We ran PBE+U on CsV2F6 (Imma, no. 74) and found that its maximum on-site magnetic moment is 2.13 μ_B, its net magnetization is 0.38 T, its absolute spin polarisation at the Fermi level is 100 % and its E(lowest non-FM order) − E(FM) is 9 meV per magnetic atom.

We ran r2SCAN+U on FeNbV2O8 (P2) and found that its magnetization M is 0.25 μB/atom.

We ran PBEsol on Cs3TiS4 (Pmm2, no. 25) and found that its V/N is 32.2 A^3/atom.

When Sr2Ag(PO4)2 (C2/m, no. 12) is calculated with r2SCAN, the magnetization M is 0.00 μB/atom.

When RbCa(OH)3 (P1, no. 1) is calculated with r2SCAN+rVV10, the computed lowest direct bandgap is 4.69 eV.

We ran the learned potential PET-MAD, at its own relaxed structure and not DFT's on SrCaHgAs (P4/nmm, no. 129) and found that its equilibrium volume predicted by a machine-learned interatomic potential is 27.33 A^3/atom, its formation energy ΔE_f with structures relaxed and evaluated by a machine-learned interatomic potential is -0.904 eV/atom and its formation energy with respect to competing phases, with relaxations and energies from the same ML interatomic potential is 176 meV per atom.

We ran r2SCAN+U on Ca4SnO6 (R-3c, no. 167) and found that its magnetization M is 0.00 μB/atom.

When wurtzite manganese mononitride is calculated with r2SCAN, the maximum on-site magnetic moment is 3.00 μ_B, the net magnetization is 0.00 T and the absolute spin polarisation at the Fermi level is 0.0 %. As measured, MnN (theta-MnN, tetragonally distorted NaCl type, I4/mmm) has an ordered moment of 3.3 μB (for Mn, 300 K, neutron powder diffraction).